Computed values

According to DFT (r2SCAN), orthorhombic LaOF (Pnma) has a ΔH_f of -4.14 eV/atom. In the lab, LaOF (R-3m) shows a formation enthalpy of -1211 kJ/mol (powder, 298 K, oxide melt drop solution calorimetry).

According to r2SCAN+U, orthorhombic Ni2CoNpO8 (Cmmm) has a ΔH_f of -1.58 eV/atom.

At the DFT (r2SCAN) level, tetragonal Co2AlGe (P4/mmm) shows a ΔH_f of -0.26 eV/atom.

At the r2SCAN+rVV10 level, triclinic C12H16O4 (P-1) shows a ΔH_f of -0.30 eV/atom.

At the r2SCAN+rVV10 level, orthorhombic (HBr)2(HI) (Cmc21) shows a ΔH_f of -0.17 eV/atom.

According to r2SCAN+rVV10, monoclinic C6H6N4O (P21/c) has a ΔH_f of -0.08 eV/atom.

At the r2SCAN+rVV10 level, trigonal Cs2PaCl6 (P-3m1) shows a ΔH_f of -2.44 eV/atom.

According to DFT (r2SCAN), orthorhombic SrZn2GaAl (Imm2) has a ΔH_f of -0.37 eV/atom.

According to DFT (r2SCAN), monoclinic Rb4K2In2O5 (C2/m) has a ΔH_f of -1.40 eV/atom.

According to r2SCAN+rVV10, tetragonal Rb2NbCl5F (I4mm) has a ΔH_f of -2.23 eV/atom.

At the r2SCAN+rVV10 level, rhombohedral LiMgSeI (R3m) shows a ΔH_f of -1.36 eV/atom.

According to r2SCAN+rVV10, triclinic C9H9CuIN3 (P-1) has a ΔH_f of -0.02 eV/atom.